First-principles data

2H-AlP; DFT-PBEsol; mean atomic volume: 20.4 Å³/atom
tin germanide (SnGe) (space group R3m, rhombohedral), -1.6% biaxial strain in the (0001) plane; GFN1-xTB (tight binding); mean atomic volume: 28.0 Å³/atom
calcium zirconium palladium arsenide (CaZrPd4As2) (space group R-3m, rhombohedral), at 2 GPa; SevenNet-0 (machine-learned potential); mean atomic volume: 17.6 Å³/atom
hcp Ru (space group P63/mmc); DFT (LDA); mean atomic volume: 13.1 Å³/atom [experiment: volume 13.55 Å³/atom (diffraction)]
niobium titanium vanadium oxide (Nb2TiVO8) (space group Cm, monoclinic); CHGNet 0.3.0 (machine-learned potential); mean atomic volume: 13.4 Å³/atom
Pr-Mn-Bi compound Pr12Mn5Bi (space group Immm, orthorhombic); DFT-PBE; mean atomic volume: 29.2 Å³/atom
Sc2Ga3Al3N8 (space group Pm); PET-OMAD-S (machine-learned potential); mean atomic volume: 11.7 Å³/atom
FeRuCo6Si8 (space group R3); SevenNet-l3i5 (machine-learned potential); mean atomic volume: 11.2 Å³/atom